RbScO2 in P63/mmc by LDA -> calculated bandgap energy 3.3 eV
bcc Fe, ε_biax = -1% in the (001) plane by PET-OMat-S (machine-learned potential) -> atomic volume 11 Å³ per atom; vs experiment: unstrained Fe (Im-3m): volume 11.78 Å³/atom (diffraction)
rhombohedral Bi2FeAlO6 in R3, #146, ε_biax = +2% in the (0001) plane by r2SCAN (remark: not the ground state) -> largest on-site spin moment 4.098 Bohr magnetons, mean in-plane stress σ_∥ (positive = tensile) 6.654 GPa
trigonal HgTe in P3221, #154, ε_biax = +0.75% in the (0001) plane by GW (G0W0@PBE) -> calculated bandgap energy 0.7 eV; vs experiment: unstrained HgTe (F-43m): band gap 0.0 eV (300 K)
hexagonal ReRu3 in P63/mmc, #194, ε_biax = +2.25% in the (10-10) plane by PBEsol -> c 4.379 Å, density 14.50 g/cm3, mean NN distance 2.685 Å, distance from ruthenium to the closest atom in its first coordination shell 2.683 Å, maximum first-shell Ru–neighbour separation r_max 2.783 Å, out-of-plane strain normal to (10-10) -1.391 %
hexagonal MoTe2, uniaxially strained by +1% along [11-20] by r2SCAN+rVV10 -> c 14.17 Å, density 7.499 g/cm3, mean NN distance 2.721 Å, distance from tellurium to the closest atom in its first coordination shell 2.721 Å, maximum first-shell Te–neighbour separation r_max 2.729 Å, average Poisson strain -0.233 %; vs experiment: unstrained MoTe2 (2H, P63/mmc): a = 3.518, c = 13.974 Å (literature diffraction data); unstrained MoTe2 (P63/mmc): density 7.7 g/cm³
VCl3, freestanding sheet, -1.2% in-plane biaxial strain by LDA -> workfunction 5.9 eV
rhombohedral GeSi13 in R3m, #160, ε_biax = +2% in the (0001) plane by PBE -> harmonic mean of the directional hole effective masses 0.208 m0, E_strain 10.43 meV per atom, mean in-plane stress σ_∥ (positive = tensile) 3.912 GPa
NbTaC2 in P4/mmm by PBE -> enthalpy of formation -0.6 eV atom⁻¹
tetragonal ordered Sn0.0625Ge0.0625Si0.875 in P-42m, #111, ε_biax = -0.8% in the (001) plane by HSE06@PBE -> calculated lowest direct band-gap energy E_dir 0.815 eV
monoclinic GaB3PSb2As in Pm, #6 by PET-OMat-S (machine-learned potential) -> Debye temperature from elastic wave velocities 431.9 K
Mn6PtNi5 in P2/m by PBE -> distance from platinum to the closest atom in its first coordination shell 2.641 Å, maximum first-shell Pt–neighbour separation r_max 3.042 Å
orthorhombic Ru5Si3 in Pbam, #55, uniaxially strained by -2.4% along [001] by LDA -> lattice constant a 5.247 Å, unit-cell edge length b 9.797 Å, c 3.899 Å, density 9.770 g/cm3, mean NN distance 2.400 Å, distance from silicon to the closest atom in its first coordination shell 2.370 Å
Mo2SSe2Te in P3m1, +1.6% biaxial strain in the (0001) plane, other dimensions held by PBE+D3(BJ) (remark: without LO-TO splitting) -> highest optical phonon frequency at Γ 416 cm-1
Ti2V2Si3Ge in Pm by PBE -> atomic volume 14 Å³ per atom
Sc6GaC2Bi in P4/mmm by TPSS -> density of states N(E) averaged over approximately E_F ± 0.2 eV 0.498 states/eV per atom
BaSrTi2O6 in P4/mmm, +1.5% uniaxial strain along [001], other dimensions held by rigid-ion Morse (force field) -> lowest q = 0 optical phonon frequency ν_opt (minus sign if imaginary) 114.2 cm-1
cubic RbGeI3 in Pm-3m, #221, at 2 gigapascals by CHGNet 0.3.0 (machine-learned potential) -> atomic volume 39 Å³ per atom; vs experiment: RbGeI3 (Pm-3m) at ambient pressure: volume 43.07 Å³/atom (diffraction)
orthorhombic ordered Hf0.5Zr0.5Si in Cmmm, #65 by PBE -> density 7.538 g/cm3, mean NN distance 2.726 Å, lattice constant a 3.911 Å, unit-cell edge length b 4.811 Å, c 7.632 Å, Zr-site bond length averaged over the 12 nearest neighbours 2.975 Å
hexagonal NaCaP in P-62m, #189 by PBEsol -> calculated lowest direct band-gap energy E_dir 1.276 eV
cubic Sc3GaSi in Pm-3m, #221 by PBE -> calculated bandgap energy 0.0 eV
Li2BiNbO6 in Amm2, +1.5% uniaxial strain along [010] by B3LYP -> calculated bandgap energy 2.1 eV
In3AlP3Sb in Amm2 by PBEsol (remark: doubtful: the gap is so narrow that the bands may be crossed or inverted) -> calculated bandgap energy 0.1 eV
orthorhombic In7P6As in Imm2, #44, -1.5% [001] uniaxial strain, lateral dimensions fixed by GFN1-xTB (tight binding) -> E_strain 1.659 meV per atom, longitudinal stress in uniaxial tension (+) or compression (−) -1.333 GPa